First-principles data

At the GGA-PBEsol level, Ba₂SnTiO₆ in P4/mmm (+1% biaxial strain parallel to (110), zero out-of-plane strain) shows a mean nearest-neighbour (NN) spacing of 2.174 Å, a shortest Ba–neighbor distance in the first coordination shell of 2.835 Å and a largest Ba–ligand distance in the first coordination shell of 2.932 Å.
According to GGA-PBE, ScInGa₂O₆ in Cm (+2% biaxial strain parallel to (001), zero out-of-plane strain) has an energy relative to the unstrained structure of 8.275 meV per atom and an average in-plane stress (σxx + σyy)/2 (tensile > 0) of 5.576 GPa.
At the GGA-PBE level, Zn₂AsBr in R3m shows a volume of 27.7 A^3/atom.
At the PET-OMat-S+D3(BJ) (machine-learned potential) level, hexagonal cadmium telluride in P6₃mc (under uniaxial strain of +1.5% in the [1-100] direction) (remark: without LO-TO splitting) shows an ω_max(Γ) of 147 cm-1. Experimentally, unstrained CdTe (F-43m) has a highest zone-centre phonon of 141 cm⁻¹ (Raman scattering).
According to MACE-MPA-0 (machine-learned potential), La₂PbSnS₆ in I4/m has a frequency of the lowest Γ-point optical mode (negative values denote imaginary frequencies) of -129.5 cm-1.
According to HSE03, Ge₃SeTe₂ in C2/m (under 3 GPa) has a computed minimum direct energy gap of 0.236 eV.
According to LDA, FeNiP₂Br₂ in Pm (under 6 GPa) has a computed band gap Eg of 0.00 eV.
At the PET-OMat-S (machine-learned potential) level, ordered Ge₂.₅Sn₀.₅N₄ in Pm (ε_biax = -0.5% in the (100) plane) shows a volume of 13.3 A^3/atom.
At the GGA-PBE level, Ge₂BiSbTe₅ in Cm (ε_biax = +3% in the (010) plane) shows a largest Te–ligand distance in the first coordination shell of 3.693 Å and a strain perpendicular to the (010) plane of -0.267 %.
At the SevenNet-l3i5 (machine-learned potential) level, MgCaF4 in Cmmm shows a volume of 13.8 A^3/atom.
According to rigid-ion Morse (force field), Ba₂SnZrO₆ in P4/mmm has a volume of 14.4 A^3/atom.
According to GGA-PBEsol, Cu₈O₂SeS in F-43m (ε_biax = -1% in the (001) plane) has a density of 5.534 g/cm³, a mean nearest-neighbour (NN) spacing of 1.888 Å, a shortest O–neighbor distance in the first coordination shell of 1.809 Å, a largest O–ligand distance in the first coordination shell of 1.861 Å and a strain perpendicular to the (001) plane of 1.850 %.